VMo₂Si₃C₆ [P3m1, No. 156]
functional: SCAN+rVV10
remark: doubtful: the cell isn't fully relaxed
average volume per atom: 11.2 Å3/atom

Co₂Al₃ [P3̄m1, No. 164]
functional: HSEsol
D(E) averaged from about 0.2 eV below to about 0.2 eV above E_F: 0.512 states/eV per atom

Heusler MnCo2Si [Fm-3m], +1.6% biaxial strain in the (001) plane, other dimensions held
functional: SCAN
magnetic moment: 1.25 μB/atom
experiment: unstrained MnCo2Si (L2_1 Heusler, Fm-3m): saturation moment per atom 1.25 μB

RuMn3Ag2 [Pm]
functional: PET-OMat-S (machine-learned potential)
remark: doubtful
lowest zone-center optical phonon frequency (negative if imaginary): 68.00 1/cm

Pt4NiCu5 [P4/mmm], +2% biaxial strain in the (001) plane, other dimensions held
functional: EAM (force field)
remark: doubtful: it relaxed to a cell whose proportions differ from the given one's by over 8%
elastic strain energy: 10.87 meV per atom
mean in-plane stress (negative in compression): 6.667 GPa

BaSrTi2O6 [P4/mmm], +1.6% biaxial strain in the (001) plane, other dimensions held
functional: DFT-HSE06
calculated E_g^dir: 3.366 eV
experiment: BaSrTi2O6 (alloy, Pm-3m): smallest direct gap 3.96 eV (film, optical transmittance)

Ga₄AlAsP₄ [Imm2, No. 44]
functional: PET-OMat-S (machine-learned potential)
bulk modulus K: 74 GPa

CaHgAl₄Ge₂ [R3̄m, No. 166]
functional: DFT-HSE06
D(E) averaged from about 0.2 eV below to about 0.2 eV above E_F: 0.126 states/eV per atom

TiNbRu₂Co₂ [Imm2, No. 44]
functional: r2SCAN+rVV10
enthalpy of formation: -0.11 eV per atom

Mo₃Ag [Pm3̄n, No. 223]
functional: PET-OMAD-S (machine-learned potential)
remark: without LO-TO splitting
highest optical phonon frequency at Γ: 230 1/cm

C3Si2 [Imma]
functional: DFT-r2SCAN
average volume per atom: 9.6 Å3/atom

Ba2Fe2OSe2Br2 [I4/mmm]
functional: DFT-HSE06
average volume per atom: 23.9 Å3/atom